First-principles data

At the DFT (PBEsol) level, a neutral O interstitial (O(i)) in CoNiB (Ima2) (24-atom cell, from the pure elements) shows a formation energy of 2.20 eV.
According to MS2, Cd substituting for In in Sc3InN4 (Pmmm) (1 in 4) (remark: doubtful) has a net spin moment of the cell of 0.405 μB and a largest spin moment on one atom of 0.067 μB.
At the PBE+D3(BJ) level, a freestanding sheet of VSeTe (P-3m1) (1 layer) (remark: doubtful) shows an ionization energy of 5.37 eV.
At the SevenNet-l3i5 (machine-learned potential) level, a neutral Ba vacancy in matlockite-type BaFCl (P4/nmm) (24-atom cell, from the pure elements) shows a formation energy of 9.99 eV.
At the HSE06 hybrid DFT level, Ga6P3Sb2As (P1) shows a calculated widest gap near the Fermi level of 1.227 eV and a calculated gap between filled and empty levels of 1.227 eV.
At the HSE06@PBE level, a neutral vacancy on the O sublattice (VO) (site 1 of 4) in ordered Mg0.25Zn0.75O (Pm) (32-atom cell) shows a calculated widest gap near the Fermi level of 3.255 eV and a calculated gap between filled and empty levels of 3.255 eV. Experimentally, Mg0.25Zn0.75O (alloy, P63mc) has a band gap of 3.83 eV (film, optical absorption).
According to AM05, ordered Cs0.5Rb0.5H2PO4 (Pm) has a volume of 14.0 Å³ per atom.
At the HSE06@PBE level, an InGaAlAs3(11-20) slab (P3m1) (8.2 Å film) shows an ionization energy of 5.45 eV.
According to HSE06@PBE, an ordered GeS0.5Te0.5(010) slab (Cm) (6.0 Å film) has an electron affinity of 4.04 eV.
At the DFT (PBEsol) level, a neutral vacancy on the Y sublattice (VY) (site 3 of 3) in ordered Y3In0.5Al0.5N4 (C2/m) (32-atom cell) (remark: doubtful: the moment doesn't fit the electron count, so bands are partly filled on this k-mesh) shows a net spin moment of the cell of 1.675 μB and a largest spin moment on one atom of 0.174 μB.
At the AM05 level, an In5N4As(100) slab (Imm2) (7.3 Å film) (remark: doubtful: it includes the strain energy of another functional's geometry) shows a surface energy of 0.90 J/m².
According to r2SCAN meta-GGA, KNi2Se2 (I4/mmm) has a density of states within about 0.2 eV of the Fermi level of 1.047 states/eV per atom.
According to BLYP, a (001) slab of LaSe (about 9 Å thick, with Lu for the outermost La) has a density of states within about 0.2 eV of the Fermi level of 0.482 states/eV per atom.
At the r2SCAN meta-GGA level, the (11-20) surface of InAl2N3 (P3m1) (4.9 Å film) shows a calculated band gap of 1.11 eV.
According to MACE-MPA-0 (machine-learned potential), ordered CdSe0.8Te0.2 (I-4m2) has a shear modulus (Hill average) of 12.91 GPa, a Young's modulus (Hill average) of 34.80 GPa, an elastic constant C11 of 59.83 GPa, an elastic constant C12 of 21.81 GPa, an elastic constant C13 of 33.28 GPa and an elastic constant C33 of 46.74 GPa.
At the DFT (PBEsol) level, Zr3NbC4 (R-3m) shows a lattice constant a of 3.260 Å and a lattice constant c of 31.98 Å.